Computed values

We ran PBE+D3(BJ) on CsSnClI2 [Pmmm] (remark: without LO-TO splitting) and found that its maximum zone-center phonon frequency (no LO-TO splitting) is 120 1/cm. We ran PBEsol on calcium titanium oxide (CaTiO₃) [R-3] (remark: doubtful) and found that its electron effective mass is 2.66 m₀. When titanium monoaluminide (TiAl) [P-6m2] ((0001) in-plane biaxial strain of +1%) is calculated with PBE, the lattice strain perpendicular to the (0001) planes is -0.625 %. We ran PBEsol on CuTa [Pm-3m] and found that its polycrystalline longitudinal sound velocity is 4.350 km/s, its polycrystalline transverse sound velocity is 1.745 km/s and its Debye temperature ΘD from the average sound velocity is 240.6 K. When rock-salt titanium monocarbide (at p = 3 GPa) is calculated with GFN1-xTB (tight binding) (remark: without LO-TO splitting), the maximum zone-center phonon frequency (no LO-TO splitting) is 393 1/cm. When SnGe [C2/m] (+0.75% biaxial strain in the (001) plane) is calculated with PBEsol (remark: without LO-TO splitting), the maximum zone-center phonon frequency (no LO-TO splitting) is 161 1/cm. When willemite-II trisilicon tetranitride is calculated with PBE, the mass density is 3.411 g/cm3, the avg. NN distance rNN is 1.756 angstrom, the a-axis lattice constant is 6.489 angstrom and the shortest interatomic distance involving Si is 1.756 angstrom. Experiment gives Si3N4 (phase not stated) a density of 3.18 g/cm³ (ceramic, >99% pure). When germanium ditelluride (GeTe₂) [P4₂/mnm] is calculated with PBE, the avg. NN distance rNN is 2.835 angstrom, the a-axis lattice constant is 6.699 angstrom, the c is 4.206 angstrom and the average nearest-neighbor distance at the 3-coordinate Te site is 2.835 angstrom. We ran LAK on NiAs-type nickel monoantimonide and found that its N(E) within ~0.2 eV of EF is 0.462 states/eV per atom and its mean carrier speed at the Fermi energy is 6.453 10⁵ m/s. We ran SevenNet-l3i5 (machine-learned potential) on HfNbO₆Pb₂ [R3m] and found that its formation enthalpy is -2.22 eV/atom. When Br₆CaCs₂Sn [P4/mmm] (at p = 2 GPa) is calculated with rev-vdW-DF2, the mean atomic volume is 35.9 Å³/atom. We ran HSE06@PBE on ordered LiTa₀.₅Nb₀.₅O₃ [R-3] ((10-10) in-plane biaxial strain of -2%) and found that its computed band gap is 4.75 eV. When B2 cobalt monoaluminide is calculated with PBE, the N(E) within ~0.2 eV of EF is 0.446 states/eV per atom and the mean carrier speed at the Fermi energy is 3.130 10⁵ m/s. When AlB₂N₃ [Imm2] is calculated with PBE, the mean atomic volume is 7.4 Å³/atom. We ran PBE+D3(BJ) on ordered W₀.₅Mo₀.₅S₁.₂₅Se₀.₇₅ [P3m1] and found that its formation enthalpy is -0.82 eV/atom. We ran rigid-ion Morse (force field) on spinel nickel(II) chromite [Fd-3m] and found that its mean atomic volume is 10.5 Å³/atom. In the lab, it shows a volume of 10.24 Å³/atom (302 K, diffraction).